DFT results

compound  space group  system  method  result  lab value
zinc-blende BeSe  -  +4.5% shear strain between [110] and [001]  DFT (PBEsol)  wavenumber of the lowest-lying optical phonon at the Brillouin zone centre (negative if imaginary) 493.3 cm^-1; orientationally averaged electronic relative permittivity εr,∞ 6.135; polarization-averaged long-wavelength refractive index 2.477  unstrained BeSe (F-43m): electronic permittivity = 6.1
RuCoIrSi6  I4mm  -  PET-OMat-S (machine-learned potential)  wavenumber of the lowest-lying optical phonon at the Brillouin zone centre (negative if imaginary) 97.13 cm^-1  -
Sc2InGaO6  Cm  -  DFT (PBE)  wavenumber of the lowest-lying optical phonon at the Brillouin zone centre (negative if imaginary) 90.59 cm^-1  -
trigonal Cu2SnF6  P-31m  -  SevenNet-0 (machine-learned potential)  wavenumber of the lowest-lying optical phonon at the Brillouin zone centre (negative if imaginary) 64.06 cm^-1  -
trigonal SnPBr  P3m1  at 2 GPa  rVV10  wavenumber of the lowest-lying optical phonon at the Brillouin zone centre (negative if imaginary) 49.86 cm^-1  -
LaLuO3  P3m1  +2% uniaxial strain along [0001]  DFT (PBEsol)  wavenumber of the lowest-lying optical phonon at the Brillouin zone centre (negative if imaginary) 96.37 cm^-1; orientationally averaged electronic relative permittivity εr,∞ 4.747; polarization-averaged long-wavelength refractive index 2.179; Δn (ne − no) -0.042  -
monoclinic Ga3AlN2Sb2  Cm  -  PET-MAD-S 1.6 (machine-learned potential)  wavenumber of the lowest-lying optical phonon at the Brillouin zone centre (negative if imaginary) 59.37 cm^-1  -
trigonal K2TiF6  P-3m1  -  r2SCAN meta-GGA  wavenumber of the lowest-lying optical phonon at the Brillouin zone centre (negative if imaginary) 61.50 cm^-1; orientationally averaged electronic relative permittivity εr,∞ 2.243; polarization-averaged long-wavelength refractive index 1.498; Δn (ne − no) -0.017  refractive index = 1.475 (at 589 nm)
orthorhombic TiMo  Cmmm  +0.5% uniaxial strain along [010]  DFT-LDA  wavenumber of the lowest-lying optical phonon at the Brillouin zone centre (negative if imaginary) 182.4 cm^-1  -
trigonal In2GaAlSb4  P3m1  -  DFT (PBEsol)  wavenumber of the lowest-lying optical phonon at the Brillouin zone centre (negative if imaginary) 25.71 cm^-1  -
α-NiS  P6_3/mmc  +2.4% biaxial strain in the (0001) plane  DFT (PBEsol)  wavenumber of the lowest-lying optical phonon at the Brillouin zone centre (negative if imaginary) 50.50 cm^-1  -
tetragonal InPS4  I-4  +2% biaxial strain in the (001) plane, other dimensions held  DFT (PBE)  wavenumber of the lowest-lying optical phonon at the Brillouin zone centre (negative if imaginary) 73.19 cm^-1; orientationally averaged electronic relative permittivity εr,∞ 5.183; polarization-averaged long-wavelength refractive index 2.276; Δn (ne − no) 0.080  unstrained InPS4 (I-4): refractive index = 2.4518 (at 577 nm, along c)